GGA-PBEsol gives orthorhombic InGa2P2As (Imm2) a calculated energy band gap of 0.67 eV.
GGA-PBEsol predicts that V3Se4 (C2/m) has a cell length a of 13.07 Å, a b-axis lattice constant of 3.342 Å, a c of 6.093 Å, a ρ of 6.484 g cm⁻³, a mean nearest-neighbor separation of 2.462 Å and a lattice angle β of the conventional cell of 115.6 °. Experiment gives it a = 13.247, b = 3.463, c = 6.204 Å (single crystal, single-crystal structure refinement, on the paper's own axes).
r²SCAN gives trigonal Zn4Ta2O9 (P-3c1) (-1.5% biaxial strain in the (0001) plane) a cell length a of 5.106 Å, a c of 14.35 Å, a ρ of 7.864 g cm⁻³, a mean nearest-neighbor separation of 1.944 Å, a shortest O–neighbor distance in the first coordination shell of 1.892 Å and a first-shell O bond distance (max.) of 2.283 Å.
GGA-PBEsol gives L12 AuCu3 (Pm-3m) an average DOS within approximately ±0.2 eV of the Fermi level of 0.285 states/eV per atom and an average v_F of 8.274 10⁵ m/s.
MACE-MPA-0 (machine-learned potential) predicts that orthorhombic HfZr2SnO8 (Amm2) has a volume of 11.7 Å^3/atom.
MS2 gives SnGe6C (P3m1) (+3% uniaxial strain along [0001], other dimensions held) an average DOS within approximately ±0.2 eV of the Fermi level of 0.053 states/eV per atom.
GGA-PBE gives YSc2In2N5 (Immm) (+1.6% biaxial strain in the (001) plane) a volume of 13.1 Å^3/atom.
HSE06@PBE predicts that a sheet of PtSe2 (+4% uniaxial strain in its plane, at right angles to a shortest lattice vector) has an E_vac − E_VBM of 5.98 eV.
PBE+D3(BJ) predicts that rhombohedral BP (R-3m) has a hole conductivity effective mass (directional harmonic mean) of 0.269 m0.
WC predicts that B1 SrSe (+1% biaxial strain in the (001) plane) (remark: doubtful) has an effective mass of electrons of 0.38 m0.
GLLB-SC predicts that a sheet of Hg3AsSe4I (+0.5% biaxial strain in its plane) has a calculated energy band gap of 3.12 eV.
GGA-PBEsol gives cubic CuNi4FeS8 (F-43m) (-1% uniaxial strain along [111]) an average DOS within approximately ±0.4 eV of the Fermi level of 0.577 states/eV per atom, a strain energy per atom of 0.556 meV atom⁻¹ and a σ (uniaxial, tension positive) of -1.177 GPa.